With HSEsol, we obtain for a 2D sheet of aluminium oxychloride an ionization energy of 8.93 eV.
Calculations on AlBN2 [Amm2] (external pressure of 2 GPa) with rev-vdW-DF2 yield a longest distance from N to its first shell of neighbours of 1.559 Å and a change in volume of -4.874 %.
With DFT-PBE, we obtain for cubic sodium tetraselenophosphate [I-43m] (remark: doubtful) a mean electronic relative permittivity of 5.164 and a long-wavelength refractive index (mean over directions) of 2.272.
Calculations on titania [P42/nmc] (lattice fixed to that of HfO2) with DFT-HSE06 yield a computed band gap of 3.17 eV. Measurements on unstrained TiO2 (anatase, I41/amd) find a band gap of 3.2 eV (bulk value).
Calculations on tungsten [Im-3m] with DFT-PBE yield a density of states within about 0.2 eV of the Fermi level of 0.459 states/eV per atom, a mean Fermi velocity of 8.078 10⁵ m/s, a shear modulus (Hill average) of 152.4 GPa, a Young's modulus (Hill average) of 392.1 GPa, an elastic constant C11 of 524.5 GPa and an elastic constant C12 of 197.3 GPa. In experiments on it, the shear modulus is 157 GPa (polycrystal, 298 K, typical value, isotropic), the Young's modulus is 407 GPa (bcc, 293 K), the C11 is 501 GPa (bcc, single crystal, 298 K) and the C12 is 198 GPa (bcc, single crystal, 298 K).
Calculations on BaCaSi4 [P2/m] with PET-OMAD-S (machine-learned potential) yield a volume of 22.8 Å³ per atom.
With PBE+D4, we obtain for S4SeZn5 [R3m] (external pressure of 12 GPa) a hole mass (harmonic mean over directions) of 0.405 m_e.
Calculations on Ge2O9RbV3 [P63/mmc] with PBE+U yield a largest spin moment on one atom of 1.890 μB.
With r²SCAN+rVV10, we obtain for Bi2FeAlO6 [Pmm2] (+2% biaxial strain in the (001) plane, other dimensions held) (remark: not the ground state; doubtful) an electron effective mass of 3.07 electron masses.
Calculations on Co2FeSi [Fm-3m] with DFT-r2SCAN yield a formation energy of -0.44 eV per atom. Experimentally, it has a formation enthalpy of -154 kJ/mol (powder, 298 K, high-temperature direct synthesis calorimetry).
Calculations on Ag4In6Rb [P-6m2] (external pressure of 8 GPa) with DFT-PBEsol yield a volume of 20.9 Å³ per atom.
With DFT-r2SCAN, we obtain for HfZrTiN3 [Imm2] (-0.8% uniaxial strain along [100]) a longest distance from Zr to its first shell of neighbours of 2.297 Å and a mean transverse strain of 0.199 %.
With MACE-MPA-0 (machine-learned potential), we obtain for delta-WN [P-6m2] a shear modulus (Hill average) of 214.6 GPa, a Young's modulus (Hill average) of 563.4 GPa, an elastic constant C11 of 801.6 GPa, an elastic constant C12 of 428.8 GPa, an elastic constant C13 of 266.1 GPa and an elastic constant C33 of 979.9 GPa. Measurements on WN (phase not stated) find a Young's modulus of 390 GPa (single crystal).
With DFT-PBEsol, we obtain for GeO3Ti [Pm-3m] an electron effective mass of 0.27 electron masses.
With MACE-MPA-0 (machine-learned potential), we obtain for Au2Cu3NiSn2 [Pm] a volume of 15.9 Å³ per atom.
Calculations on In3La5 [P63/mcm] with RPBE (remark: doubtful: it includes the strain energy of another functional's geometry) yield a formation energy of -0.36 eV per atom.
With PET-OMAD-S (machine-learned potential), we obtain for CaClNSr [R3m] a shear modulus (Hill average) of 35.04 GPa, a Young's modulus (Hill average) of 86.77 GPa, an elastic constant C11 of 108.2 GPa, an elastic constant C12 of 31.51 GPa, an elastic constant C13 of 30.47 GPa and an elastic constant C33 of 96.51 GPa.
With DFT-r2SCAN, we obtain for MnSiY [P4/nmm] a magnetic moment of 0.65 μB per atom.
With SevenNet-l3i5 (machine-learned potential), we obtain for HfZr3Se8 [Amm2] (remark: doubtful: it relaxed to a cell whose proportions differ from the given one's by over 8%) a formation energy of -1.10 eV per atom.
With optB88-vdW, we obtain for hexagonal tungsten disulphide ((0001) biaxial strain, ε = +3%) a lowest optical phonon at the zone centre (negative if imaginary) of 21.91 cm⁻¹.
With DFT-PBE, we obtain for GeSi4 [Cm] ((100) biaxial strain, ε = +1%) a volume of 21.4 Å³ per atom.
With MS2, we obtain for CoF4Mn [Cmmm] a largest spin moment on one atom of 4.572 μB.
With revTPSS, we obtain for Ba3O9Ti2Zr [Cmmm] ((001) biaxial strain, ε = -2.4%) a computed smallest direct gap of 2.256 eV.
With DFT-PBEsol, we obtain for Pt4Ge3Si3 [Pm] a density of states within about 0.4 eV of the Fermi level of 0.248 states/eV per atom.